Computed values

At the isotropic Eliashberg theory in r2SCAN level, Na3PtH4 (space group Pmmm) shows a T_c (iso. Eliashberg, r2SCAN) of 0.0 K.

At the r2SCAN level, BaAgPb (space group P-6m2) shows an E_form of -0.5 eV atom⁻¹.

At the r2SCAN level, InVO4 (indium vanadate) (space group I41/a) shows an E_form of -2.2 eV atom⁻¹.

At the r2SCAN level, RbMoO3(OH) (space group P1) shows an atomic volume of 15 Å3/atom.

According to r2SCAN+rVV10, As4Te3S3 (space group Pc) (remark: without LO-TO splitting) has a highest phonon wavenumber at q = 0 (without LO–TO splitting) of 367 1/cm.

According to r2SCAN, ordered Hf0.5Zr0.5Tc (space group Fm-3m) has a clean-limit coherence length (r2SCAN) of 2554 nm, an intrinsic London penetration depth calculated with r²SCAN of 32 nm, a r2SCAN product λ⟨ω²⟩ of EPC constant and mean square phonon frequency of 142 meV² and an ω_ln of 17.6 meV.

At the r2SCAN level, LiBa2Fe2N3 (space group C2/c) shows an E_form of -0.7 eV atom⁻¹.

At the r2SCAN level, VFeP (space group F-43m) (remark: without LO-TO splitting) shows a highest phonon wavenumber at q = 0 (without LO–TO splitting) of 372 1/cm.

According to r2SCAN+rVV10, Cs2HfSe3 (space group Cmcm) has a crystallographic density D_x of 5.18 g/cm3, a decomposition energy ΔE_d (compound minus competing phases) of -70 meV per atom and a cohesive energy of 4.35 eV atom⁻¹.

At the a calculation of effective masses (r2SCAN on HSE06's structure, without spin-orbit coupling) level, Zn2As3Br (space group Cc) shows an average effective mass of holes of 0.87 mₑ, a conduction-band density of states effective mass of 0.82 mₑ, a lightest principal electron mass of 0.37 mₑ, a heaviest principal electron mass of 0.87 mₑ, an energy separation to the next conduction band at the CBM of 0.05 eV and a valence-band DOS effective mass of 1.65 mₑ.

According to r2SCAN, Y2O3 (yttrium(III) oxide) (space group R-3c) (temperature: 300) has a largest principal value of the r2SCAN BTE lattice thermal conductivity tensor at room temperature of 13.72 W/(m·K), an average lattice thermal conductivity κ_L at room temperature without isotope scattering (Boltzmann transport equation, r2SCAN) of 13.34 W/(m·K), a proportion of heat-carrying phonon scattering due to four-phonon interactions in an r2SCAN BTE calculation at room temperature of 3 % and a phonon MFP at 50% of cumulative κ_L at room temperature from the Boltzmann transport equation with r2SCAN of 92.5 nm.

At the HSE06 level, Ba3SnS4 (space group R3m) shows a calculated minimum direct band gap of 2.07 eV.

At the r2SCAN level, Rb2SbF5 (rubidium pentafluoroantimonate) (space group Cmcm) shows a crystallographic density D_x of 4.32 g/cm3, a decomposition energy ΔE_d (compound minus competing phases) of -57 meV per atom and a cohesive energy of 3.88 eV atom⁻¹.

At the r2SCAN level, BaSn(BO3)2 (space group R-3) shows a crystallographic density D_x of 4.80 g/cm3, a decomposition energy ΔE_d (compound minus competing phases) of -22 meV per atom and a cohesive energy of 6.08 eV atom⁻¹.

According to GW (G0W0@r2SCAN), Hg3Sb2F12 (space group P-1) (start: r²SCAN) has a calculated bandgap of 4.6 eV.

At the r2SCAN level, Rb2HfF6 (rubidium hexafluorohafnate) (space group Fm-3m) shows an E_form of -3.6 eV atom⁻¹.

At the r2SCAN, of the electrons alone, at long wavelengths level, NaLiRa2F6 (space group P4/mmm) shows a birefringence magnitude of 0.000 and an optical refractive index of 1.579.

According to PBEsol, Sr2Cd2I (space group P63/mmc) has a 300 K nanowire resistivity for a square cross section 8 nm on a side of 36.8 uOhm cm.

At the r2SCAN+rVV10 level, Rb3AuPb4 (space group Imm2) shows an E_form of -0.3 eV atom⁻¹.

According to PBEsol, SnOsS (space group Pmn21) (remark: without LO-TO splitting) has a highest phonon wavenumber at q = 0 (without LO–TO splitting) of 430 1/cm.

According to HSE06+D3, P-gold monobromide has a net magnetization of 0.0 Bohr magnetons per atom.

At the r2SCAN level, Ti2CuH3 (space group I4/mmm) shows an E_form of -0.2 eV atom⁻¹.

At the r2SCAN level, CaLaOsAl (space group R3m) shows a calculated bandgap of 0.0 eV.

According to r2SCAN, averaged at 300 K, Zn2BeTe3 (space group Imm2) has an average effective mass of holes of 0.426 mₑ.

At the PET-MAD, harmonic (on a structure that the potential relaxed and DFT didn't) level, NbAuAl (space group P63/mmc) shows a MLIP-predicted lowest ω_opt(Γ) (< 0 if imaginary) of 63 1/cm, a highest Γ-point phonon frequency without LO-TO splitting (machine-learning potential) of 319 1/cm, a lowest cell-doubling zone-boundary phonon frequency (MLIP, imaginary modes shown as negative) of 9 1/cm, a most negative phonon frequency (MLIP, 0 if no imaginary modes) of 0 1/cm, an upper limit of the phonon spectrum predicted by an ML potential of 334 1/cm and a mean phonon frequency ⟨ω⟩ (MLIP) of 169 1/cm.

According to HSE06, tetragonal double perovskite Sr2GaSbO6 has an atomic volume of 12 Å3/atom.

At the r2SCAN level, Mg3N2 (magnesium nitride) (space group R-3c) shows a net magnetization of 0.0 Bohr magnetons per atom.

At the r2SCAN level, Li2MgIn3 (space group Pmma) (wavelength: 200, thickness: 10) shows a chroma √(a*² + b*²) of 6, an integrated solar absorptance A_sol of an optically flat surface of 19 %, a T_vis (daylight, 10 nm thick film) of 24 %, a spectral width of the hyperbolic region of 0.00 eV and a reflectance difference between polarizations at 200 nm of 9 points.

At the r2SCAN+U level, InCrO3 (space group R3c) shows a site magnetic moment (max.) of 2.46 μ_B, a magnetization of 0.63 T and an energy gain of the FM state over the most stable alternative spin configuration of 1 meV per magnetic atom. In experiments on InCrO3 (Pnma), the ordered moment is 2.5 μB (for Cr, at 1.5 K, by neutron diffraction, on a polycrystal).

At the r2SCAN+rVV10 level, MgGa2Se2S2 (space group R-3m) shows an atomic volume of 22 Å3/atom.

According to r2SCAN, Pt3Cd2Zn (space group P4/mmm) has a crystallographic density D_x of 15.11 g/cm3, a decomposition energy ΔE_d (compound minus competing phases) of 0 meV per atom, a cohesive energy of 3.91 eV atom⁻¹ and an electronic density of states at the Fermi level N(E_F) of 0.228 per eV per atom.

At the HSE06 level, hexagonal yttrium oxide sulfide shows a calculated bandgap of 4.2 eV. When it is measured, the band gap is 4.7 eV.